Computed values

| formula | space group | experiment | method | result |
|---|---|---|---|---|
| Ti3Si2 | P4/mbm | - | r²SCAN | density ρ 4.380 g/cm³; mean distance to the closest neighbouring atom 2.501 Å; cell parameter a 6.675 Å; cell length c 3.400 Å; average nearest-neighbor distance around Ti (CN = 4) 2.606 Å |
| AlInS₂ | Pmn2₁ | - | GGA-PBEsol | density ρ 3.956 g/cm³; mean distance to the closest neighbouring atom 2.354 Å; cell parameter a 3.749 Å; b-axis length 4.508 Å; cell length c 10.23 Å; average nearest-neighbor distance around In (CN = 4) 2.605 Å |
| Be₃HgMgZnTe₆ | Cm | - | HSE | density ρ 5.497 g/cm³; mean distance to the closest neighbouring atom 2.536 Å; cell parameter a 43.06 Å; b-axis length 4.221 Å; cell length c 7.301 Å; interaxial angle β in the conventional cell 99.60 ° |
| Zr₃Co₄Si₄ | Immm | - | r²SCAN | density ρ 6.731 g/cm³; mean distance to the closest neighbouring atom 2.441 Å; cell parameter a 3.772 Å; b-axis length 6.426 Å; cell length c 12.66 Å; average nearest-neighbor distance around Zr (CN = 6) 2.745 Å |
| Ba₃HfTiMnO₉ | P3m1 | - | GGA-PBEsol | density ρ 7.296 g/cm³; mean distance to the closest neighbouring atom 2.120 Å; cell parameter a 5.640 Å; cell length c 6.917 Å; average nearest-neighbor distance around Hf (CN = 6) 2.069 Å; average nearest-neighbor distance around Ti (CN = 6) 1.984 Å |
| Ag₂CdSnS₄ | Pmn2₁ | Ag2CdSnS4 (orthorhombic): density = 4.9521 g/cm³ (X-ray density) | HSE | density ρ 4.805 g/cm³; mean distance to the closest neighbouring atom 2.460 Å; cell parameter a 8.086 Å; b-axis length 7.252 Å; cell length c 6.778 Å; average nearest-neighbor distance around Sn (CN = 4) 2.406 Å |
| MgYPd₅AsP | P4mm | - | r²SCAN | density ρ 8.466 g/cm³; mean distance to the closest neighbouring atom 2.558 Å; cell parameter a 4.143 Å; cell length c 8.586 Å; average nearest-neighbor distance around P (CN = 5) 2.347 Å; average nearest-neighbor distance around As (CN = 5) 2.437 Å |
| MoWGe₂Si₂ | Amm2 | - | r²SCAN | density ρ 9.373 g/cm³; mean distance to the closest neighbouring atom 2.611 Å; cell parameter a 4.619 Å; b-axis length 13.86 Å; cell length c 7.988 Å; average nearest-neighbor distance around W (CN = 10) 2.661 Å |
| Sc4Te3S9 | Cm | - | r2SCAN+D3(BJ) | density ρ 4.360 g/cm³; mean distance to the closest neighbouring atom 2.640 Å; cell parameter a 7.548 Å; b-axis length 7.396 Å; cell length c 11.77 Å; interaxial angle β in the conventional cell 99.21 ° |
| La₁₈Ir₃Co₂Ni | P-1 | - | GGA-PBEsol | density ρ 6.933 g/cm³; mean distance to the closest neighbouring atom 2.761 Å; cell parameter a 7.612 Å; b-axis length 10.19 Å; cell length c 11.74 Å; average nearest-neighbor distance around Co (CN = 6) 2.735 Å |
| AgZn₂TlS₄ | I-42m | - | GGA-PBEsol | density ρ 5.422 g/cm³; mean distance to the closest neighbouring atom 2.382 Å; cell parameter a 5.562 Å; cell length c 11.31 Å; average nearest-neighbor distance around Zn (CN = 4) 2.339 Å |
| SrAu₂SnS₄ | I222 | - | GGA-PBEsol | density ρ 6.179 g/cm³; mean distance to the closest neighbouring atom 2.435 Å; cell parameter a 6.503 Å; b-axis length 7.632 Å; cell length c 7.890 Å; average nearest-neighbor distance around S (CN = 2) 2.383 Å |
| FeCu₄SeS₃ | Cm | - | r²SCAN | density ρ 5.195 g/cm³; mean distance to the closest neighbouring atom 2.294 Å; cell parameter a 7.652 Å; b-axis length 7.580 Å; cell length c 6.548 Å; interaxial angle β in the conventional cell 125.3 ° |
| La₂Cu₂SO₃ | R-3m | - | GGA-PBEsol | density ρ 4.836 g/cm³; mean distance to the closest neighbouring atom 2.049 Å; cell parameter a 8.047 Å; cell length c 17.82 Å; average O nearest-neighbor distance 1.869 Å; average S nearest-neighbor distance 1.918 Å |
| ZrTi₃Ni₄Ge₄ | P-43m | - | HSE | density ρ 6.927 g/cm³; mean distance to the closest neighbouring atom 2.438 Å; cell parameter a 5.669 Å; average nearest-neighbor distance around Ti (CN = 4) 2.438 Å; average nearest-neighbor distance around Zr (CN = 4) 2.507 Å |
| NbV₅IrAu | Pmm2 | - | r²SCAN | density ρ 10.60 g/cm³; mean distance to the closest neighbouring atom 2.452 Å; cell parameter a 4.862 Å; b-axis length 4.867 Å; cell length c 4.877 Å; average nearest-neighbor distance around V (CN = 14) 2.827 Å |
| Cd₂I₃Br | Pm | - | HSE06+D3 | density ρ 5.325 g/cm³; mean distance to the closest neighbouring atom 2.910 Å; cell parameter a 7.283 Å; b-axis length 4.224 Å; cell length c 14.10 Å; interaxial angle β in the conventional cell 99.83 ° |
| FeCoPt₅Ni₃ | Cm | - | GGA-PBEsol | density ρ 16.21 g/cm³; mean distance to the closest neighbouring atom 2.605 Å; cell parameter a 8.151 Å; b-axis length 3.794 Å; cell length c 8.399 Å; interaxial angle β in the conventional cell 92.38 ° |
| Ba2ZnBi2 | Ibam | a = 7.28, b = 14.325, c = 7.089 Å (200 K, diffraction, on the paper's own axes) | HSE | density ρ 6.633 g/cm³; mean distance to the closest neighbouring atom 3.084 Å; cell parameter a 7.355 Å; b-axis length 14.45 Å; cell length c 7.140 Å; average nearest-neighbor distance around Zn (CN = 4) 2.863 Å |
| Cu₅CoPt₂Ni₆ | Cm | - | GGA-PBEsol | density ρ 11.53 g/cm³; mean distance to the closest neighbouring atom 2.462 Å; cell parameter a 20.97 Å; b-axis length 2.579 Å; cell length c 5.989 Å; interaxial angle β in the conventional cell 95.62 ° |
| Sn₃PtS₈ | P-3m1 | - | r2SCAN+D3(BJ) | density ρ 5.115 g/cm³; mean distance to the closest neighbouring atom 2.470 Å; cell parameter a 7.259 Å; cell length c 5.746 Å; average nearest-neighbor distance around Sn (CN = 6) 2.564 Å; average nearest-neighbor distance around Pt (CN = 6) 2.401 Å |
| Ca4Mg6Zn3In | P1 | - | r²SCAN | density ρ 2.923 g/cm³; mean distance to the closest neighbouring atom 2.933 Å; cell parameter a 5.931 Å; b-axis length 7.711 Å; cell length c 8.814 Å; average nearest-neighbor distance around Zn (CN = 10) 3.064 Å |
| CdAs2 | Pna21 | CdAs2 (tetragonal, I4122): density = 5.64 g/cm³ | HSE | density ρ 5.272 g/cm³; mean distance to the closest neighbouring atom 2.483 Å; cell parameter a 10.38 Å; b-axis length 5.704 Å; cell length c 5.579 Å; average nearest-neighbor distance around As (CN = 2) 2.420 Å |
| CsSrCaO₆I | R3 | - | r²SCAN | density ρ 4.687 g/cm³; cell parameter a 5.936 Å; cell length c 16.84 Å; average nearest-neighbor distance around Sr (CN = 6) 2.557 Å; average nearest-neighbor distance around Ca (CN = 6) 2.419 Å |
| MoWS₂Se₂ | P2/m | - | HSE06+D3 | density ρ 7.306 g/cm³; mean distance to the closest neighbouring atom 2.424 Å; cell parameter a 5.532 Å; b-axis length 3.202 Å; cell length c 12.88 Å; interaxial angle β in the conventional cell 90.11 ° |
| Cs2AlH5 | P4/mmm | - | HSE | density ρ 3.122 g/cm³; mean distance to the closest neighbouring atom 2.080 Å; cell parameter a 6.390 Å; cell length c 3.879 Å; average H nearest-neighbor distance 1.772 Å |
| Ag2Au7Cu | Pm | - | r²SCAN | density ρ 16.27 g/cm³; mean distance to the closest neighbouring atom 2.776 Å; cell parameter a 7.118 Å; b-axis length 2.909 Å; cell length c 8.373 Å; interaxial angle β in the conventional cell 102.5 ° |
| Nb₃V₃Fe₂ | Fmmm | - | GGA-PBEsol | density ρ 8.158 g/cm³; mean distance to the closest neighbouring atom 2.598 Å; cell parameter a 6.073 Å; b-axis length 8.433 Å; cell length c 8.636 Å; average nearest-neighbor distance around Nb (CN = 8) 2.619 Å |
| MgAu₅Al₂ | Cmmm | - | r²SCAN | density ρ 13.23 g/cm³; mean distance to the closest neighbouring atom 2.764 Å; cell parameter a 6.348 Å; b-axis length 6.567 Å; cell length c 6.399 Å; average nearest-neighbor distance around Mg (CN = 12) 2.889 Å |
| Nb4Pd8TlInGa2 | Fmmm | - | r²SCAN | density ρ 10.77 g/cm³; mean distance to the closest neighbouring atom 2.758 Å; cell parameter a 5.825 Å; b-axis length 11.72 Å; cell length c 15.19 Å; average nearest-neighbor distance around In (CN = 12) 2.833 Å |
| Sr₂BiSbO₆ | R3 | - | GGA-PBEsol | density ρ 6.445 g/cm³; mean distance to the closest neighbouring atom 2.139 Å; cell parameter a 5.877 Å; cell length c 15.56 Å; average nearest-neighbor distance around Bi (CN = 6) 2.393 Å; average nearest-neighbor distance around Sb (CN = 6) 2.018 Å |
| La4CoNi3O10 | P-1 | - | HSE | density ρ 6.867 g/cm³; mean distance to the closest neighbouring atom 1.994 Å; cell parameter a 5.544 Å; b-axis length 5.545 Å; cell length c 7.514 Å; average nearest-neighbor distance around Ni (CN = 4) 1.976 Å |